DFT-LDA predicts that a freestanding sheet of Sn₂S₂TeSe (remark: doubtful) has a WF of 5.05 eV.
DFT (PBEsol) predicts that a (110) thin film of TaC (slab thickness of about 8 Å) has a WF of 4.19 eV.
DFT-LDA gives a P(Se) center in a sheet of SiSSe (1 out of 12) (remark: doubtful) a WF of 5.91 eV.
DFT (PBE) predicts that the (100) ThCr2Si2-type LaIr₂Si₂ surface (slab thickness = 8.3 Å) has a WF of 4.04 eV.
DFT (PBEsol) gives the (110) ordered Nb₀.₅Ta₀.₅C surface in P4/mmm, tetragonal (slab thickness = 4.4 Å) a WF of 3.44 eV.
Experiment gives Zr (P63/mmc) a work function of 3.9 eV (thermionic emission). r2SCAN meta-GGA gives the (0001) omega-phase Zr surface (slab thickness = 14.7 Å) a WF of 3.33 eV.
r2SCAN meta-GGA gives a Sn(Bi) center in a sheet of BiSbTe₃ (1 out of 4) a WF of 5.13 eV.
DFT (PBE) gives the (100) YCu₂Ge₂ surface in I4/mmm, tetragonal (slab thickness = 4.0 Å) a WF of 4.17 eV.
PBE+D3(BJ) predicts that a freestanding sheet of CuO has a WF of 4.78 eV.
PBE+D3(BJ) gives a freestanding sheet of NbNBr in P3m1, trigonal (number of layers: 3) (remark: doubtful) a WF of 4.67 eV.
DFT (PBEsol) predicts that the (100) ordered W₀.₆Mo₀.₄ surface in C2/m, monoclinic (slab thickness = 13.0 Å) has a WF of 4.42 eV.
DFT (PBEsol) predicts that the (110) CsCl-type RhIn surface in Pm-3m, cubic (slab thickness = 9.0 Å) has a WF of 4.74 eV.
WC predicts that the (010) HfZr₂CN₂ surface in Immm, orthorhombic (slab thickness = 6.9 Å) has a WF of 2.53 eV.
DFT (PBEsol) gives the (010) surface of Nb2SnS in Imm2 (5.3 Å film) a WF of 4.28 eV.
DFT (PBE) gives the (100) RuNiSi₄ surface in C2/m, monoclinic (slab thickness = 6.3 Å) a WF of 4.97 eV.
In experiments on NiSi (Pnma), the work function is 4.82 eV. DFT (PBE) gives the (001) MnP-type NiSi surface (slab thickness = 14.0 Å) a WF of 4.46 eV.
r²SCAN+D3(BJ) predicts that a freestanding sheet of TaWS₄ in Pm, monoclinic (thickness 1 layer) has a WF of 5.97 eV.
DFT-LDA predicts that a freestanding sheet of ZrSnS₄ in P2/m, monoclinic (number of layers: 2) has a WF of 6.70 eV.
WC gives the (0001) surface of Ni2In3 in P-3m1 (21.1 Å film) a WF of 4.24 eV.
r2SCAN meta-GGA gives the (100) YFe₂Si₂ surface in I4/mmm, tetragonal (slab thickness = 9.8 Å) (remark: doubtful) a WF of 4.43 eV.
As measured, ZrN (Fm-3m) has a work function of 3.9 eV. DFT (PBE) predicts that the (001) surface of rock-salt ZrN in Fm-3m (6.8 Å film) (remark: doubtful: the k-mesh, or the interpolation on it, may be too coarse) has a WF of 2.26 eV.
revPBE gives the (001) PdAg₂ surface in Immm, orthorhombic (slab thickness = 4.3 Å) a WF of 4.28 eV.
DFT (PBEsol) gives the (110) B2 CoFe surface in Pm-3m, cubic (slab thickness = 11.9 Å) a WF of 5.00 eV.
optB88-vdW gives the (11-20) surface of ZrNbC2 in R-3m (9.6 Å film) a WF of 3.74 eV.
Measurements on NbSe2 (P63/mmc) find a work function of 5.9 eV. PBE+D3(BJ) gives a sheet of 3R-NbSe2 in R3m (4 layers) a WF of 5.55 eV.
Experimentally, TiSi2 (Fddd) has a work function of 4 eV (approximate mid-value of reported values). PW91 predicts that the (010) C54-TiSi₂ surface (slab thickness = 8.3 Å) has a WF of 4.53 eV.
DFT (PBEsol) predicts that the (111) L12 Ni₃Mn surface in Pm-3m, cubic (slab thickness = 6.1 Å) has a WF of 4.96 eV.
DFT (PBEsol) gives the (110) surface of TiFeSb in F-43m (10.4 Å film) a WF of 4.16 eV.
r2SCAN meta-GGA gives the (0001) D019 WIr₃ surface (slab thickness = 8.8 Å) a WF of 5.38 eV.
r2SCAN meta-GGA predicts that the (110) surface of BaHg in Pm-3m (11.6 Å film) has a WF of 2.55 eV.
DFT (PBEsol) gives the (100) ordered Ga₀.₂Al₀.₈Sb surface in Imm2, orthorhombic (slab thickness = 6.5 Å) (remark: doubtful) a WF of 4.85 eV.
DFT-LDA predicts that the (11-20) surface of IrCo in R-3m (9.2 Å film) has a WF of 5.16 eV.